Computed values

WMoO6 [Pmm2] was studied in PET-MAD-S 1.6 (machine-learned potential) (remark: without LO-TO splitting), where its highest optical phonon frequency at Γ equals 948 cm^-1.

TiAl2PbO6 [P4/mmm] (external pressure of 5 GPa) was studied in SevenNet-l3i5 (machine-learned potential), where its atomic volume equals 9.9 A^3/atom.

Within DFT-PBE, In2CO [P4/mmm] is found to have an atomic volume of 13.8 A^3/atom.

Within MACE-MPA-0 (machine-learned potential), zinc-blende GaSb [F-43m] (+1% uniaxial strain along [111]) is found to have an E(ε) − E(0) of 0.800 meV/atom and a uniaxial normal stress (compression negative) of 0.861 GPa.

full-Heusler Co2MnSi was studied in DFT-PBEsol, where its electronic density of states near the Fermi level (within about 0.2 eV) equals 0.308 states/eV per atom, its mean Fermi speed equals 5.046 10⁵ m/s, its spin polarization P close to the Fermi level equals 97.83 %, its shear modulus (VRH average) equals 119.4 GPa, its polycrystalline Young's modulus (Hill) equals 308.4 GPa and its C11 equals 349.6 GPa.

Within PET-OMAD-S (machine-learned potential), calcium fluoride [Pnnm] is found to have an atomic volume of 15.7 A^3/atom. As measured, CaF2 (Fm-3m) has a volume of 13.58 Å³/atom (diffraction).

ZnHgCd4Se6 [Cm] (external pressure of 4 GPa) was studied in HSE06@PBE, where its calculated band-gap energy equals 1.18 eV.

Within vdW-DF-cx, CoMnIrSi [F-43m] is found to have a mean Fermi speed of 5.694 10⁵ m/s and a largest local spin magnetic moment μ_spin of 3.240 Bohr magnetons.

Ir5Pt3Si8 [Cm] was studied in DFT-PBE, where its average Ir-site bond length (first coordination sphere) equals 2.636 Å.

Within HSE06@PBE, AlGa3O6 [Cm] (+0.8% equibiaxial strain in (001)) is found to have a calculated band-gap energy of 4.44 eV. Experimentally, Al0.5Ga1.5O3 (alloy, monoclinic beta, C2/m) has a band gap of 5.15 eV (film, XPS energy loss onset).

MnCoSn2 [Fm-3m] (-1.6% biaxial strain in the (111) plane) was studied in DFT-PBEsol (remark: not the ground state), where its cell length a equals 6.370 Å, its crystal density equals 9.062 g cm⁻³, its average nearest-neighbor distance equals 2.709 Å, its shortest bond length from Mn to its first coordination sphere equals 2.718 Å, its longest Mn bond length in the first coordination shell equals 2.875 Å and its out-of-plane strain normal to (111) equals 5.843 %.

Within revPBE, NbRuCa2O6 [P4/mmm] (external pressure of 1.5 GPa) is found to have a magnetization M of 0.00 μB/atom.